Simulation summary

r2SCAN+D3(BJ) predicts that orthorhombic Al3B3N4Sb2 (Amm2) (remark: doubtful) has a mean density of states in a window of roughly ±0.4 eV centred on EF of 0.204 states/eV per atom. GGA-PBE gives Hf4SSe6Te (P3m1) a mean density of states in a window of roughly ±0.4 eV centred on EF of 0.128 states/eV per atom. r2SCAN+D3(BJ)-ATM gives orthorhombic ReW3S8 (Pmm2) (uniaxial strain ∥ [001]: -2.4%) a mean density of states in a window of roughly ±0.4 eV centred on EF of 0.220 states/eV per atom, an E_strain of 6.649 meV per atom and a uniaxial stress (+ tensile, − compressive) of -4.972 GPa. rev-vdW-DF2 predicts that tetragonal ZnFeTe2 (P-4m2) (remark: doubtful) has a mean density of states in a window of roughly ±0.4 eV centred on EF of 0.809 states/eV per atom. LDA predicts that trigonal PbSi2C2Sn (P3m1) (remark: doubtful) has a mean density of states in a window of roughly ±0.4 eV centred on EF of 0.243 states/eV per atom. PBE+D3(BJ) predicts that orthorhombic W3TaSe8 (Pmm2) (ε_biax = +3% in the (010) plane, all other strains zero) (remark: doubtful) has a mean density of states in a window of roughly ±0.4 eV centred on EF of 0.250 states/eV per atom. LDA gives tetragonal Cd6S3Se2Te (P4/mmm) (remark: doubtful) a mean density of states in a window of roughly ±0.4 eV centred on EF of 0.191 states/eV per atom. PBE+D3(BJ) predicts that orthorhombic MoW2TaS8 (Pmm2) (under +2.25% shear between [100] and [001]) has a mean density of states in a window of roughly ±0.4 eV centred on EF of 0.218 states/eV per atom, an E_strain of 2.428 meV per atom and a shear stress component of 1.981 GPa. GGA-PBE predicts that Ge2SbGaTe5 (P3m1) (P3m1 order with 10% unlike pairs) has a mean density of states in a window of roughly ±0.4 eV centred on EF of 0.343 states/eV per atom. GGA-PBE gives monoclinic Nb3Ti2HfC5N (Cm) (under +4.5% shear between [001] and [010]) a mean density of states in a window of roughly ±0.4 eV centred on EF of 0.300 states/eV per atom, an E_strain of 15.27 meV per atom and a shear stress component of 9.944 GPa. GGA-PBE predicts that orthorhombic Pt2VZrSi2 (Pmn2_1) (antiferromagnetic order between adjacent (001) planes) has a mean density of states in a window of roughly ±0.4 eV centred on EF of 0.525 states/eV per atom, a largest local magnetic moment (spin contribution) of 1.193 Bohr magnetons and a ΔE with respect to the FM-initialized state of 12.81 meV per V atom. AM05 gives tetragonal TiPbLiH6 (I-4m2) (remark: doubtful: the average over energy may be far from the value at the Fermi level itself, and can even change the other way) a mean density of states in a window of roughly ±0.4 eV centred on EF of 0.335 states/eV per atom and a spin polarization ratio near the Fermi energy of 31.34 %. optB88-vdW predicts that MoZr5N6 (P-6m2) has a mean density of states in a window of roughly ±0.4 eV centred on EF of 0.427 states/eV per atom. r²SCAN predicts that WMoN2 (P3m1) (P3m1 order with 12% unlike pairs) has a mean density of states in a window of roughly ±0.4 eV centred on EF of 0.369 states/eV per atom and an E − E(P3m1 order, 6% unlike pairs) of 21.23 meV per atom. LDA predicts that face-centered cubic Co (FM spin arrangement) has a mean density of states in a window of roughly ±0.4 eV centred on EF of 1.305 states/eV per atom, a spin polarization ratio near the Fermi energy of -37.76 % and a largest local magnetic moment (spin contribution) of 1.565 Bohr magnetons. Experiment gives Co (cubic close-packed (fcc), nanocrystalline, Fm-3m) an ordered moment of 1.8 μB (film, 21.6 nm, for Co, 300 K, SQUID magnetometry). GGA-PBE gives orthorhombic Pb4Pt (Ccce) (lattice fixed to that of PtSn4) (remark: doubtful) a mean density of states in a window of roughly ±0.4 eV centred on EF of 0.388 states/eV per atom.